Computed values

Sn6O (P-31m)
functional: optB86b-vdW+U
cell volume per atom: 24.3 Å³/atom

TiAs2O6ClF (P3)
functional: SevenNet-l3i5+D3(BJ) (machine-learned potential)
cell volume per atom: 16.3 Å³/atom

GaAl2B2P5 (R3m)
functional: PET-MAD-S 1.6 (machine-learned potential)
cell volume per atom: 16.8 Å³/atom

chalcopyrite ZnSnAs2 (I-42d)
functional: DFT-PBEsol
cell volume per atom: 25.0 Å³/atom
lab value: volume 25.04 Å³/atom (diffraction)

InAlPAs (R3m), +2% biaxial strain in the (0001) plane
functional: DFT-PBEsol
cell volume per atom: 24.8 Å³/atom

CaLaRuCu (Amm2)
functional: DFT-r2SCAN
cell volume per atom: 23.3 Å³/atom

VTaCSe2 (P3m1)
functional: DFT (LDA)
cell volume per atom: 15.4 Å³/atom

MgSn5 (P-62m)
functional: PET-MAD-S 1.6 (machine-learned potential)
cell volume per atom: 26.0 Å³/atom

Ta2CN (P3m1)
functional: r2SCAN+D3(BJ)
cell volume per atom: 13.4 Å³/atom

Ga5AlP4As2 (P3m1), +2% uniaxial strain along [11-20]
functional: DFT-PBEsol
cell volume per atom: 21.5 Å³/atom

Hf4RhIn (P4/mmm)
functional: DFT-r2SCAN
cell volume per atom: 20.4 Å³/atom

Pd2LiCd5 (Cmmm)
functional: vdW-DF3-opt1
cell volume per atom: 17.5 Å³/atom

InSn (Pmmn)
functional: optB86b-vdW
cell volume per atom: 26.9 Å³/atom

Ba2ScO3F (P4/nmm), -0.8% uniaxial strain along [001]
functional: DFT-PBEsol
cell volume per atom: 16.3 Å³/atom

Au2SnGeTe4 (Fmm2)
functional: DFT-PBEsol
cell volume per atom: 31.2 Å³/atom

MnSF (P3m1)
functional: rVV10
remark: not the ground state
cell volume per atom: 16.4 Å³/atom

Al6P2As3Sb (Pmm2)
functional: DFT-PBEsol
cell volume per atom: 22.9 Å³/atom

AsSBr (P-1)
functional: vdW-DF3-opt2
cell volume per atom: 25.1 Å³/atom

Au2CuSbSe4 (I-42m), at 0.5 GPa
functional: DFT-HSE06
cell volume per atom: 25.4 Å³/atom

W3Mo5 (P4mm)
functional: EAM (force field)
cell volume per atom: 15.8 Å³/atom

HfZrAg (P4/nmm)
functional: MACE-MPA-0 (machine-learned potential)
cell volume per atom: 20.9 Å³/atom

anti-CdI2-type Ti2O
functional: revTPSS
cell volume per atom: 12.1 Å³/atom

monoclinic Ba2BiTaO6, +2% uniaxial strain along [001]
functional: BEEF-vdW
cell volume per atom: 16.4 Å³/atom

Ta2WTi2C5 (P3m1)
functional: PET-OMat-S (machine-learned potential)
cell volume per atom: 11.0 Å³/atom

GaAl4As5 (R3m)
functional: r2SCAN+D3(BJ)
cell volume per atom: 22.5 Å³/atom

Sc2Se2S (Immm)
functional: SevenNet-0 (machine-learned potential)
cell volume per atom: 23.5 Å³/atom

RhPdZnAl (P4mm)
functional: PET-MAD-S 1.6 (machine-learned potential)
cell volume per atom: 13.7 Å³/atom

BaSbAsO6 (P312)
functional: DFT (LDA)
cell volume per atom: 14.2 Å³/atom

Ti3InB (Pm-3m)
functional: DFT-HSE06
cell volume per atom: 15.9 Å³/atom

FrLi3S2 (P-3m1)
functional: DFT-PBEsol
cell volume per atom: 32.0 Å³/atom

MgSnHg2S4 (Cm)
functional: SevenNet-l3i5 (machine-learned potential)
cell volume per atom: 24.4 Å³/atom

Ta2O5 (Cmmm)
functional: SCAN+rVV10
cell volume per atom: 13.7 Å³/atom
lab value: Ta2O5 (Pmmm): volume 12.73 Å³/atom (diffraction)